Simulation summary

crystal  space group  system  theory  remark  highest phonon wavenumber at q = 0 (without LO–TO splitting) [cm-1]  experimental value
AlN3Sc2  I4/mmm, No. 139  -  PET-OMAD-S (machine-learned potential)  without LO-TO splitting  727  -
Rb2PdC2  P-3m1  on the lattice of K2PdC2  GGA-PBEsol  without LO-TO splitting  1850  unstrained Rb2PdC2 (P-3m1): highest zone-centre phonon 1842 cm⁻¹ (powder, Raman)
3C-CSi  F-43m, No. 216  -  GGA-PBEsol  without LO-TO splitting  788  highest zone-centre phonon 797.5 cm⁻¹ (3C (zinc blende), 292 K, FTIR reflectance)
AlGaN2  R-3m, No. 166  -  GGA-PBEsol  without LO-TO splitting  683  -